Simulation summary

When RhCu2Al4 in Cmmm, No. 65 is calculated with PBEsol, the formation energy per atom is -0.49 eV atom⁻¹. We ran TM on cubic tin telluride (uniaxial strain ∥ [111]: +1%) and found that its average volume per atom is 31.1 A^3/atom. When unstrained SnTe (Fm-3m) is measured, the volume is 31.55 Å³/atom (diffraction). We ran r2SCAN+rVV10 on CoNi2Al in P4/mmm, No. 123 and found that its net spin moment is 0.53 μB per atom. When ZrRhAs in P4/nmm, No. 129 is calculated with HISS, the computed band gap is 0.00 eV. We ran rev-vdW-DF2 on mercuric oxide in P3221, No. 154 and found that its computed band gap is 1.08 eV. In the lab, HgO (Pnma) shows a band gap of 2.2 eV. When NbW3Ni4Ge4 in Pm, No. 6 ((001) in-plane biaxial strain of +1.5%) is calculated with optB88-vdW, the computed band gap is 0.00 eV. When La2PdAl in P4/mmm, No. 123 is calculated with PBEsol, the average volume per atom is 24.5 A^3/atom. We ran PBEsol on NbMo in Pm-3m, No. 221 (remark: without LO-TO splitting) and found that its highest phonon wavenumber at q = 0 (without LO–TO splitting) is 258 1/cm. When Zn2GaBiO6 in R3, No. 146 is calculated with PBEsol, the lowest optical phonon frequency at Γ (imaginary shown as negative) is 108.3 1/cm. When Pd2B in I4/mcm, No. 140 (lattice parameters set to Co2B values) is calculated with r2SCAN, the electronic density of states near the Fermi level (within about 0.4 eV) is 0.300 states/eV per atom, the Hill-averaged shear modulus GH is 184.6 GPa, the VRH Young's modulus is 517.1 GPa, the single-crystal elastic constant C11 is 1143 GPa, the single-crystal elastic constant C12 is 808.5 GPa and the single-crystal elastic constant C13 is 695.6 GPa. When MnIrP in P-62m, No. 189 is calculated with PBEsol, the net spin moment is 1.01 μB per atom. When Pt2PbGa2 in P63/mmc, No. 194 is calculated with HSE06, the average volume per atom is 19.3 A^3/atom. We ran PET-OMat-S (machine-learned potential) on GeSn8C in R3m (at 1 GPa) and found that its average volume per atom is 30.5 A^3/atom. We ran rVV10 on C26H17F2NO4 in P-1 and found that its lattice parameter a is 9.191 Å, its lattice constant b is 9.338 Å, its c is 12.13 Å, its mass density is 1.526 g/cm³ and its nearest-neighbor distance averaged over all atoms is 1.177 Å. In the lab, it shows a = 9.309, b = 9.593, c = 12.074 Å (single crystal, 173 K, single-crystal X-ray diffraction, on the paper's own axes). We ran r2SCAN on Fe3PdPtNi7 in Pmmm and found that its bulk modulus B0 is 211 GPa. We ran HSE06 on GaAlNSb in P3m1, No. 156 (remark: doubtful: it includes the strain energy of another functional's geometry) and found that its formation energy per atom is 0.06 eV atom⁻¹.